First-principles data

compound & symmetry & system & theory & remark & result & expt. \\
\hline
ReAg2Cl6 & R-3 & - & HSEsol & not the ground state & net magnetic moment 0.33 μB/atom & - \\
BrLi & Pm-3m & - & PBE0@PBE & - & calculated band gap 4.93 eV & BrLi (rock salt, Fm-3m): band gap 7.6 eV (mostly low-temperature values) \\
CsCl-type NiTi & - & - & LDA & - & volume 12.7 Å³/atom & NiTi (P21/m): volume 13.69 Å³/atom (diffraction) \\
CGeSn₂ & Pmm2 & - & PET-OMAD-S (machine-learned potential) & - & lowest optical phonon at the zone centre (negative if imaginary) 59.88 cm⁻¹ & - \\
CdO₄Pb₃ & - & two-dimensional structure, biaxially strained in plane by +1.6% & LDA & - & ionization energy 4.40 eV & - \\
AgAuLi₂Zn₂ & P-6m2 & - & RPBE & doubtful: it includes the strain energy of another functional's geometry & formation energy -0.28 eV/atom & - \\
Ba₂O₆TiZr & P4/mmm & uniaxial strain ε = -2% along [110] & HSEsol & - & calculated band gap 3.69 eV & unstrained Ba2O6TiZr (alloy, Pm-3m): band gap 3.3 eV (diffuse reflectance) \\
ε-FeSi-type NiSi & - & uniaxial strain ε = +1% along [001] & PBE & - & volume 11.5 Å³/atom & unstrained NiSi (Pnma): volume 12.10 Å³/atom (diffraction) \\